Simulation summary

Ta3GeSi5 (space group Cm) | AM05 | mean atomic volume 14.5 Å³ per atom
TlI-type AgCl (space group Cmcm) | MACE-MPA-0+D3(BJ) (machine-learned potential) | mean atomic volume 20.1 Å³ per atom [experiment: AgCl (Fm-3m): volume = 21.33 Å³/atom (diffraction)]
NbMoS₄ (space group P-6m2), at 0.5 gigapascals | PBE+D3(BJ) | density of states at the Fermi energy 0.430 states/eV per atom
Si₉Ge₃N₁₆ (space group P1) | GFN1-xTB (tight binding) | calculated smallest valence-to-conduction band gap at the same k-point 3.973 eV
AlVSe₄, ultrathin sheet, +0.75% equibiaxial in-plane strain | PBEsol | work function Φ 5.53 eV
K₃CO₃F (space group R-3c), under biaxial strain of -1% in the (10-10) plane | PBE | ΔE vs. the undeformed cell 0.519 meV/atom | half-trace of the in-plane stress tensor (compression negative) -0.439 GPa
cubic SrNbO₃ | r2SCAN (remark: doubtful: it includes the strain energy of another functional's geometry) | enthalpy of formation -3.01 eV/atom
Cs2Ge2Br3I3 (space group Cm) | PBE+D3(BJ) | electron band mass 0.11 m_0
TiO₂ (titania) (space group I4₁/amd), in the unit cell of HfO₂ | GW (G0W0 from PBE) | calculated electronic band gap 3.10 eV [experiment: unstrained TiO2 (rutile, P42/mnm): band gap = 3.05 eV (crystalline)]
TeTiO₄ (space group Cmmm) | PBEsol | harmonic mean of the directional hole effective masses 1.583 m_0
GeBi₂Te₄ (space group R-3m), under biaxial strain of +1% in the (0001) plane | GFN1-xTB (tight binding) | ΔE vs. the undeformed cell 1.059 meV/atom | half-trace of the in-plane stress tensor (compression negative) 0.610 GPa
In₃GaTeSe₃ (space group Pm) | PBE+D3(BJ) | Voigt–Reuss–Hill shear modulus 15.43 GPa | Young's modulus E in the Hill approximation 38.82 GPa | Poisson's ratio (Voigt–Reuss–Hill average) 0.258
ScTlS₂ (space group P6₃/mmc), under biaxial strain of -1% in the (10-10) plane | r2SCAN | lowest zone-centre optic mode frequency (negative when imaginary) 35.09 1/cm | ε∞ (isotropic average) 7.976 | n_avg (long-wavelength limit, mean over directions) 2.824
rutile-type zirconium dioxide | PBEsol | enthalpy of formation -3.49 eV/atom [experiment: ZrO2 (baddeleyite, P21/c): formation enthalpy = -1100.6 kJ/mol]
Ni₂Ge (dinickel germanide) (space group P6₃/mmc), at 10 gigapascals | LDA | density of states within about 0.2 eV of the Fermi energy 0.599 states/eV per atom
GaSb₄As₅ (space group Cm) | r2SCAN | harmonic mean of the directional hole effective masses 0.404 m_0